Simulation summary

Cu2As (Fm-3m)
functional: r²SCAN
intrinsic resistivity at 300 K: 11.6 μΩ·cm

ScNbO4 (#216)
functional: HSE06
calculated direct band gap: 6.142 eV
Hill-averaged shear modulus GH: 12.98 GPa
VRH Young's modulus: 36.95 GPa
C11: 91.69 GPa
C12: 74.71 GPa
C44: 17.25 GPa
measured: ScNbO4 (monoclinic wolframite-type, P2/c): band gap = 4.8 eV (powder, UV-vis diffuse reflectance)

Zr2VSi2 (P4/mbm)
functional: MS-PBEl
calculated band-gap energy: 0.00 eV

MgYIr4 (#216)
functional: r²SCAN+rVV10
DOS within ~0.2 eV of EF: 0.866 states/eV per atom

Pb2AlTaO6 (#225)
functional: revTPSS
electron band mass: 0.26 m0

SrOs2O6 (#162), under biaxial strain of +0.5% in the (0001) plane
functional: r²SCAN
remark: without LO-TO splitting
top zone-centre optical mode: 673 cm-1

HgSe (#136)
functional: AM05
atomic volume: 30.9 A^3/atom
measured: HgSe (F-43m): volume = 28.07 Å³/atom (diffraction)

Sc2In2AlN5 (#160)
functional: TASK
calculated direct band gap: 3.308 eV

In2Ga5P6Sb (#160)
functional: PET-OMAD-S (machine-learned potential)
formation energy from the elements: -0.27 eV atom⁻¹

CuAu2Zn3 (#123)
functional: LDA
remark: doubtful: it includes the strain energy of another functional's geometry
formation energy from the elements: -0.18 eV atom⁻¹

MgHfIrRh (#216)
functional: SevenNet-l3i5 (machine-learned potential)
softest optical mode frequency at q = 0 (negative if unstable): 100.7 cm-1

Be2Sn2PAs3 (#5), (001) plane strained biaxially by +3%, remaining dimensions unchanged
functional: DSH
calculated band-gap energy: 1.42 eV